First-principles data

DFT (PBE) run on AgCuGa2Se4 (space group I-4), -1% biaxial strain in the (001) plane finished: V/N = 24 A^3/atom
DFT (r2SCAN) run on YScIn2N4 (space group R-3m), -3% uniaxial strain along [11-20] finished: lattice parameter a = 3.338 Å, c lattice constant = 31.99 Å, D_calc = 6.909 g cm⁻³, mean distance to the closest neighbouring atom = 2.292 Å, min. In–1NN distance = 2.307 Å, distance from In to its farthest first-shell neighbor = 2.400 Å
PET-OMat-S+D3(BJ) (machine-learned potential) run on α-silicon nitride finished: V/N = 10 A^3/atom; vs experimental value: volume = 10.49 Å³/atom (diffraction)
LCBOP (force field) run on rhombohedral graphite (carbon), started as C2/m finished: ΔE relative to R-3m (form 1) = 0.000 meV/atom
RPBE+D3 run on CdS (space group P63mc), on the lattice of CdSe finished: lowest zone-centre optic mode frequency (negative when imaginary) = 43.75 cm-1
DFT (PBE) run on MnSe (manganese(II) selenide) (space group R-3m), at 4 GPa finished: lattice parameter a = 3.755 Å, c lattice constant = 9.156 Å, D_calc = 5.967 g cm⁻³, mean distance to the closest neighbouring atom = 2.651 Å, min. Se–1NN distance = 2.651 Å, distance from Se to its farthest first-shell neighbor = 2.651 Å; vs experimental value: MnSe (cubic, Fm-3m) at ambient pressure: density = 5.45 g/cm³ (298 K)
DFT (PBE) run on HfS2 (hafnium disulphide), 2D form, on the lattice of HfSe2 finished: ionization potential = 6.6 eV
DFT (r2SCAN) run on ScAlO3 (scandium aluminate) (space group Cm) (remark: doubtful) finished: CBM effective mass = 1.65 m0
DFT (PBE) run on Ru7Co (space group Pmmm) finished: density of states within about 0.2 eV of the Fermi energy = 1.212 states/eV per atom, spin polarisation near the Fermi level = -5.62 %, maximum site-projected spin moment = 0.974 μB
BLYP run on InGaAlP3 (space group P3m1) finished: directionally averaged hole effective mass (harmonic mean) = 0.195 m0
r2SCAN+D3(BJ) run on ordered PtTe0.5Se1.5 (space group P2/m), +2% biaxial strain in the (001) plane finished: V/N = 22 A^3/atom
DFT (r2SCAN) run on Y2InN3 (space group P-3m1), on the lattice of Sc2InN3 finished: elastic constant C33 = 498.1 GPa, elastic constant C44 = 172.2 GPa, Poisson's ratio (Hill) = 0.295, longitudinal sound velocity vl (polycrystalline) = 8.362 km/s, speed of sound (shear waves, polycrystal) = 4.505 km/s, Debye temperature derived from elastic moduli = 657.8 K
rSCAN run on Au2PbSnO4 (space group P-3m1) finished: density of states within about 0.2 eV of the Fermi energy = 0.316 states/eV per atom
PET-MAD-S 1.6 (machine-learned potential) run on NbSiC2 (space group P3m1), +2% biaxial strain in the (0001) plane, other dimensions held finished: energy difference ΔE with respect to the unstrained lattice = 12.55 meV/atom, average in-plane stress (tensile positive) = 7.957 GPa
DFT (PBEsol) run on rhombohedral Sb (space group R-3m), +1% uniaxial strain along [11-20] (remark: doubtful: the average over energy may be far from the value at the Fermi level itself, and can even change the other way) finished: density of states within about 0.2 eV of the Fermi energy = 0.073 states/eV per atom
PW91 run on face-centered cubic iridium finished: density of states within about 0.2 eV of the Fermi energy = 0.964 states/eV per atom, average Fermi velocity = 7.590 10⁵ m/s
HSEsol run on hieratite (potassium silicofluoride), -1.5% uniaxial strain along [111] finished: calculated minimum direct energy gap = 9.770 eV; vs experimental value: unstrained K2SiF6 (Fm-3m): optical gap = 9.6 eV (powder, 7.3 K, exciton peak in synchrotron VUV luminescence excitation spectrum)
DFT (PBEsol) run on PbCdS2O6 (space group Pm), -0.75% biaxial strain in the (001) plane finished: distance from O to its farthest first-shell neighbor = 1.552 Å, relative change in the (001) interplanar spacing = 0.586 %
DFT (LDA) run on Mo2CoPdSi2 (space group R-3m), on the lattice of Mo2CoNiSi2 finished: density of states within about 0.2 eV of the Fermi energy = 0.699 states/eV per atom
PBE+D3 run on Sr2ZnBi2 (space group Ibam), +2.4% uniaxial strain along [001] finished: calculated band gap Eg = 0.0 eV
rigid-ion Morse (force field) run on BaCaZr2O6 (space group Amm2) finished: lowest zone-centre optic mode frequency (negative when imaginary) = -68.04 cm-1
DFT (LDA) run on CsCl-type SiCo finished: density of states within about 0.2 eV of the Fermi energy = 0.975 states/eV per atom, average Fermi velocity = 2.722 10⁵ m/s, spin polarisation near the Fermi level = -23.07 %, maximum site-projected spin moment = 0.151 μB
DFT (LDA) run on cubic strontium nickel tungstate (space group Fm-3m) (remark: doubtful: the run may have ended in a false, metastable or unconverged electronic or spin state) finished: maximum site-projected spin moment = 0.000 μB; vs experimental value: Sr2NiWO6 (I4/m): ordered moment = 1.9 μB (for Ni, give or take 0.2, at 1.5 K, by neutron diffraction, on a powder)
DFT (LDA) run on Li2NaAs (space group Fm-3m) finished: CBM effective mass = 0.29 m0